DFT results

With r2SCAN+U, we obtain for Li$_2$BiNi$_3$O$_8$ (space group P4$_3$32, #212) a maximum local moment m$_{max}$ of 1.03 μ_B, a magnetic polarization J of 0.24 T and an energy of the lowest non-ferromagnetic order relative to the ferromagnetic state of 3 meV per magnetic atom.

With TASK, we obtain for ordered Cd$_{0.5}$Zn$_{0.5}$SiAs$_2$ (space group I$\bar{4}$, #82) a theoretical smallest vertical gap minus fundamental gap at the TASK level of 0.01 eV.

Calculations on the (0001) facet of PaPt$_2$Al (space group P6$_3$/mmc, #194) with DFT (r2SCAN) yield a surface energy per unit area of 1.82 J/m².

Calculations on montroydite (HgO) (space group Pnma) with r2SCANh yield a mean atomic volume of 16.7 A^3/atom. Measurements on it find a volume of 16.07 Å³/atom (diffraction).

Calculations on NaY$_2$Te$_3$ (space group Immm, #71) with Meep, on r2SCAN+rVV10 yield a wire-grid polarization extinction ratio (PER) at 365 nm of 18.1 dB and a wire grid polariser transmission at 365 nm of 72 %.

With hybrid DFT (HSE06), we obtain for Li$_2$Tl$_2$GeTe$_4$ (space group Ibam, #72) a theoretical energy band gap of 0.93 eV.

With DFT (r2SCAN), we obtain for Ni$_4$FeS$_4$ (space group I$\bar{4}$2m, #121) a mean atomic volume of 14.9 A^3/atom.

Calculations on BaLa$_2$O$_4$ (space group Fd$\bar{3}$m, #227) with hybrid DFT (HSE06) yield a theoretical energy band gap of 4.86 eV.

With DFT-PBEsol, we obtain for TaCoGe (space group Pnma) a net spin moment of 0.00 μ_B/atom.

Calculations on Cd$_2$ZnSe$_2$S (space group Cmc2$_1$, #36) with r2SCAN+rVV10 yield a κ$_{ph}$,a (300 K, r2SCAN BTE) of 4.63 W/mK, a lattice thermal conductivity along the b axis at 300 K (BTE, r2SCAN) of 5.02 W/mK, a lattice thermal conductivity κ$_L$ in the c direction at 300 K from the phonon BTE with the r2SCAN functional of 5.18 W/mK, a phonon mean-free-path at a normalised accumulated thermal conductivity of 0.5 at 300 K (Peierls–Boltzmann equation, r²SCAN) of 203.2 nm, a r2SCAN-BTE orientationally averaged lattice thermal conductivity at 300 K in the isotopically pure limit of 5.01 W/mK and a four-phonon scattering fraction for heat-carrying modes at 300 K from the Boltzmann transport equation with r2SCAN of 22.4 %.

Calculations on Ba$_3$OTe$_2$ (space group Pnma, #62) with DFT (r2SCAN) yield a rigidity modulus of 17 GPa and an E of 43 GPa.

With DFT (r2SCAN), we obtain for CaBe$_2$As$_2$ (space group P$\bar{3}$m1, #164) a mean atomic volume of 17.6 A^3/atom.

Calculations on MgTe (space group F-43m) with hybrid DFT (HSE06) yield a mean atomic volume of 33.8 A^3/atom. When MgTe (P63mc) is measured, the volume is 32.42 Å³/atom (diffraction).

Calculations on Fe$_3$AlSi$_2$ (space group P4/mmm, #123) with DFT (r2SCAN) yield a volumetric mass density of 6.60 g/cm³, a decomposition energy (negative if stable) of 18 meV atom⁻¹, a cohesion energy of 4.76 eV per atom and a D(E$_F$) of 0.52 per eV per atom.

With DFT (r2SCAN), we obtain for La4SnTe3 (space group P2/c) a bulk modulus of 54 GPa.

With r2SCAN+rVV10, we obtain for SnGe3Te4 (space group R3m) a mean atomic volume of 28.8 A^3/atom.